Computed values

| formula | symmetry | functional | result | expt. |
|---|---|---|---|---|
| SrIr2Al9 | P6/mmm | DFT-r2SCAN | formation energy -0.59 eV per atom | - |
| La$_3$YSb$_2$ | Ibam, No. 72 | r2SCAN+rVV10 | magnetic moment 0.23 μB per atom | - |
| RbMgPuCl$_6$ | P$\bar{3}$1c, No. 163 | r2SCAN+U | band centre from the valence band top (filled shells, Cl 3p) -2.76 eV | - |
| vanadium antimonate | I4$_1$md, No. 109 | DFT-r2SCAN | electrons per atom (filled shells, O 2p) 5.0; band centre from the valence band top (filled shells, O 2p) -5.07 eV | - |
| KTlPaI$_6$ | P$\bar{3}$1c, No. 163 | r2SCAN+rVV10 | mean Bader basin volume (K) 22.7 Å³; mean Bader basin volume (Tl) 34.1 Å³; mean Bader basin volume (Pa) 22.5 Å³; mean Bader basin volume (I) 55.5 Å³ | - |
| Pb$_3$Te$_2$S | Immm, No. 71 | r2SCAN+rVV10 | nearest neighbours (Pb–S) 2.99 Å; nearest neighbours (Pb–Te) 3.19 Å | - |
| La$_2$Mg$_2$Al$_{15}$ | R$\bar{3}$m, No. 166 | DFT-r2SCAN | electrons outside the atoms per formula unit 0.05 | - |
| Mg6RuZn12 | R-3 | DFT-r2SCAN | permittivity at 633 nm (ε1) -18; permittivity at 633 nm (ε2) 25 | - |
| Ca$_3$Cd$_3$CoO$_8$ | R$\bar{3}$m, No. 166 | r2SCAN+U | electron density of states mass 1.6 m_e; effective density of conduction states at 300 K 5.2e+19 per cm³; distance to the next conduction band of its spin 0.22 eV; hole mass 1.4 m_e; hole density of states mass 2.8 m_e; effective density of valence states at 300 K 1.2e+20 per cm³ | - |
| manganese tungstate | P2$_1$/c, No. 14 | r2SCAN+U | gap slope with pressure -47.8 meV/GPa; computed gap slope with log volume 7.47 eV; computed least direct gap slope with log volume 7.37 eV; log moment slope with log volume 0.19; hydrostatic bulk modulus 156 GPa | MnWO4 (P2/c): bulk modulus 131 GPa (single crystal, high-pressure single-crystal diffraction of Macavei and Schulz) |
| CaSnB$_{12}$ | Fm$\bar{3}$m, No. 225 | DFT-r2SCAN | shear modulus 85.4 GPa; Young's modulus 217 GPa; Poisson ratio 0.27; density 3.31 g/cm³; hydrostatic bulk modulus 156 GPa; universal anisotropy index 3.4 | - |
| Cl₆IrK₃ | P2₁/c, No. 14 | r2SCAN+rVV10 | distance to the next valence band 0.00 eV | - |